Computed values

When TiN (Fm-3m) is measured, the volume is 9.51 Å³/atom (diffraction).
Q: What does PET-MAD-S 1.6 (machine-learned potential) give for TiN (titanium nitride)?
A: The volume is 9.5 Å³/atom.

Task: estimate the DFT-PBEsol result for Cd4TeSe3 (space group Pm-3m).
Answer: volume 23.6 Å³/atom

Task: estimate the DFT-PBEsol result for Pb3HgSeTe3 (space group Amm2).
Answer: volume 31.8 Å³/atom

Task: estimate the DFT-PBEsol result for hexagonal Ca-Pt compound CaPt5 (space group P6/mmm).
Answer: volume 17.8 Å³/atom

Task: estimate the MACE-MPA-0+D3(BJ) (machine-learned potential) result for orthorhombic GeC2O6 (space group C222).
Answer: volume 10.6 Å³/atom

Task: estimate the optB88-vdW result for WHfSe4 (space group Cm).
Answer: volume 23.2 Å³/atom

As measured, LaTiO3 (Pm-3m) has a volume of 12.05 Å³/atom (diffraction).
Task: estimate the WC result for LaTiO3 (space group R-3c).
Answer: volume 12.1 Å³/atom

When MgO (Fm-3m) is measured, the volume is 9.34 Å³/atom (296 K, diffraction).
Q: What does SevenNet-l3i5 (machine-learned potential) give for wurtzite MgO (space group P63mc)?
A: The volume is 12.2 Å³/atom.

Q: What does PET-MAD-S 1.6 (machine-learned potential) give for SnGeSi2C4 (space group Pm)?
A: The volume is 12.2 Å³/atom.

Measurements on SnO2 (P42/mnm) find a volume of 11.92 Å³/atom (diffraction).
Q: What does AM05 give for rutile tin dioxide?
A: The volume is 12.6 Å³/atom.

Task: estimate the PET-OMAD-S (machine-learned potential) result for hexagonal Ba-Sn compound BaSn5 (space group P6/mmm).
Answer: volume 29.1 Å³/atom

Task: estimate the DFT-PBE result for trigonal Na2Li2Se3S (space group P3m1).
Answer: volume 22.2 Å³/atom

Task: estimate the MACE-MPA-0 (machine-learned potential) result for cubic perovskite lithium barium hydride.
Answer: volume 12.7 Å³/atom

Task: estimate the DFT-r2SCAN result for ScNbSi2 (space group Pmc21).
Answer: volume 16.3 Å³/atom

Q: What does SevenNet-l3i5 (machine-learned potential) give for triclinic ZrVTeS7 (space group P1)?
A: The volume is 20.6 Å³/atom.

Task: estimate the DFT-PBE result for InGa2Al3P6 (space group Cm).
Answer: volume 22.0 Å³/atom